First-principles data

SnGeSeTe (Pmm2)
functional: DFT (PBEsol)
Hill shear modulus: 17.95 GPa
Hill-averaged Young's modulus: 47.21 GPa
VRH Poisson's ratio: 0.315
polycrystalline P-wave velocity: 3.329 km/s
polycrystalline shear wave velocity: 1.729 km/s
Debye temperature derived from elastic moduli: 190.8 K

trigonal potassium thallium bromide (KTlBr$_2$) (P$\bar{3}$m1, no. 164)
functional: SevenNet-l3i5 (machine-learned potential)
Hill shear modulus: 6.35 GPa
Hill-averaged Young's modulus: 16.75 GPa
C$_{11}$: 21.31 GPa
C$_{12}$: 11.69 GPa
C$_{13}$: 11.74 GPa
C$_{33}$: 26.18 GPa

orthorhombic tridymite (silica) (C222$_1$, no. 20)
functional: DFT (PBEsol)
Hill shear modulus: 25.64 GPa
Hill-averaged Young's modulus: 51.90 GPa
experiment: SiO2 (amorphous, fused quartz): shear modulus 31 GPa (293 K); SiO2 (amorphous, fused silica): Young's modulus 72 GPa (298 K)

rhombohedral intermetallic Cu$_2$AgAl$_2$ (R$\bar{3}$m, no. 166)
functional: PET-OMat-S (machine-learned potential)
Hill shear modulus: 37.67 GPa
Hill-averaged Young's modulus: 101.5 GPa
C$_{11}$: 150.5 GPa
C$_{12}$: 98.60 GPa
C$_{13}$: 70.79 GPa
C$_{33}$: 218.6 GPa

Bi2S3 (R-3m)
functional: PBE+D3(BJ)
Hill shear modulus: 24.20 GPa
Hill-averaged Young's modulus: 59.94 GPa
C$_{11}$: 95.35 GPa
C$_{12}$: 27.06 GPa
C$_{13}$: 21.93 GPa
experiment: Bi2S3 (Pnma): Young's modulus 41.5 GPa

hcp copper (P6$_3$/mmc, no. 194)
functional: PET-MAD-S 1.6 (machine-learned potential)
Hill shear modulus: 48.73 GPa
Hill-averaged Young's modulus: 130.8 GPa
C$_{11}$: 211.1 GPa
C$_{12}$: 117.7 GPa
C$_{13}$: 82.77 GPa
C$_{33}$: 252.7 GPa
experiment: Cu (Fm-3m): Young's modulus 123.5 GPa (at room temperature); Cu (fcc, Fm-3m): shear modulus 48 GPa

hexagonal hafnium aluminum nitride (Hf$_4$AlN$_3$) (P6$_3$/mmc, no. 194)
functional: SevenNet-l3i5 (machine-learned potential)
Hill shear modulus: 70.05 GPa
Hill-averaged Young's modulus: 185.4 GPa
C$_{11}$: 262.9 GPa
C$_{12}$: 131.1 GPa
C$_{13}$: 129.3 GPa
C$_{33}$: 271.0 GPa

Al3GaS6 (R3)
functional: MACE-MPA-0+D3(BJ) (machine-learned potential)
Hill shear modulus: 43.13 GPa
Hill-averaged Young's modulus: 113.5 GPa
C$_{11}$: 171.5 GPa
C$_{12}$: 80.62 GPa
C$_{13}$: 62.05 GPa
C$_{33}$: 174.4 GPa